Calculated properties

Ga₂BaSiSe₆ in #1 by evGW0@r²SCAN -> computed energy gap 3.58 eV; vs experiment: Ga2BaSiSe6 (alloy, R3): band gap 2.88 eV
RhCuMo₂ in #139 by optPBE-vdW -> computed energy gap 0.00 eV
Y3AuNiCuAl3 in P-6 by optB86b-vdW -> computed energy gap 0.00 eV
Te₂Se in #160, ε_biax = +2.4% in the (0001) plane, all other strains zero by rev-vdW-DF2 -> elastic strain energy 8.453 meV atom⁻¹, average in-plane normal stress (+ tensile, − compressive) 1.804 GPa